monoclinic I$_4$In$_2$Zn [No. 4]
functional: HSE06
computed bandgap energy: 2.8 eV

zircon-type O$_4$PY
functional: GW (G0W0 from r2SCAN)
computed bandgap energy: 9.2 eV
measured: optical gap = 8.55 eV (powder, 7 K, exciton peak in VUV luminescence excitation spectrum)

tetragonal F$_4$LiLu [No. 125]
functional: r²SCAN
computed bandgap energy: 7.5 eV
measured: F4LiLu (scheelite, I41/a): band gap = 10.4 eV (single crystal)

CsTlHfO₃ [Ama2]
functional: HSE06
computed bandgap energy: 3.9 eV

hexagonal Bi$_2$Te$_3$ [No. 194], NSP calculation
functional: r2SCAN+rVV10
computed bandgap energy: 0.7 eV
measured: Bi2Te3 (phase not stated): band gap = 0.13 eV (single crystal, 298 K, indirect, from absorption edge shape, optical transmission)

trigonal ordered Cs$_{0.25}$Rb$_{0.5}$K$_{0.25}$S [No. 157]
functional: r2SCAN+rVV10
computed bandgap energy: 1.9 eV

monoclinic F$_7$In$_2$Pa [No. 15]
functional: HSE06
computed bandgap energy: 2.7 eV

orthorhombic FeTe$_2$
functional: HSE06
computed bandgap energy: 1.1 eV
measured: band gap = 0.35 eV (electrical transport)

tetragonal Ba$_2$LaO$_6$Ta [No. 87]
functional: DD-r2SCANH with spin-orbit coupling
computed bandgap energy: 6.0 eV

monoclinic FO$_2$V [No. 6]
functional: r2SCAN+U
computed bandgap energy: 1.5 eV

tetragonal LiO$_2$Y
functional: DD-r2SCANH with spin-orbit coupling
computed bandgap energy: 7.3 eV

tetragonal Ba$_3$MnNbO$_7$ [No. 107]
functional: r2SCAN+U
computed bandgap energy: 0.0 eV